First-principles data

Zr2Se (space group #194) was studied in HISS, where its average volume per atom equals 21.6 Å³ per atom. Experimentally, Zr2Se (Pnnm) has a volume of 19.91 Å³/atom (diffraction).

Ba4CaBi2O2 (space group #123) was studied in DFT (PBEsol), where its θD from the mean sound velocity equals 189.2 K.

NbP (space group Cmcm) was studied in r2SCAN+SOC, where its E_form equals -0.82 eV/atom.

TiSi4C5 (space group #82) was studied in DFT (r2SCAN), where its E_form equals -0.27 eV/atom.

Ca3Al2O6 (space group I4/mmm) (at 6 GPa) was studied in DFT-LDA, where its average volume per atom equals 10.7 Å³ per atom. Experimentally, Ca3Al2O6 (Pm-3m) at ambient pressure has a volume of 13.43 Å³/atom (diffraction).

Within DFT (r2SCAN), SrCa2O3 (space group #164) is found to have an E_form of -3.14 eV/atom.

BaCdSe2O6 (space group R-3) (on the lattice of BaSrSe2O6) was studied in DFT (r2SCAN) (remark: without LO-TO splitting), where its ω_max(Γ) equals 769 cm⁻¹.

Within DFT (r2SCAN), ZrSc2Pt3Pd3In3 (space group #44) (biaxially strained by +2% in the (100) plane) is found to have an average volume per atom of 18.0 Å³ per atom.

Within MACE-MPA-0 (machine-learned potential), ilmenite-type CuVO3 (space group #148) is found to have an average volume per atom of 10.5 Å³ per atom.

Within WC, TaSi2 (space group #129) is found to have an average volume per atom of 15.3 Å³ per atom. In experiments on TaSi2 (P6422), the volume is 14.47 Å³/atom (diffraction).

Ga3BNAs3 (space group #8) was studied in MACE-MPA-0 (machine-learned potential), where its average volume per atom equals 18.5 Å³ per atom.

Within DFT-LDA, SrAg5 (space group #191) (constrained to the SrMg5 lattice) (remark: without LO-TO splitting) is found to have an ω_max(Γ) of 114 cm⁻¹.

NaB2NbO6 (space group #148) was studied in r2SCAN+D3(BJ)-ATM, where its E_form equals -2.66 eV/atom.

Within PET-OMat-S (machine-learned potential), Ge5Si3 (space group #8) (biaxially strained by +2% in the (010) plane) (remark: without LO-TO splitting) is found to have an ω_max(Γ) of 382 cm⁻¹.

Hf2Mn (space group #139) (constrained to the Ta2Mn lattice) was studied in hybrid DFT (HSE06), where its density of states within about 0.2 eV of the Fermi energy equals 0.696 states/eV per atom and its ⟨vF⟩ equals 4.459 10⁵ m/s.

In4Al2P3Sb3 (space group #156) was studied in MACE-MPA-0 (machine-learned potential), where its average volume per atom equals 29.1 Å³ per atom.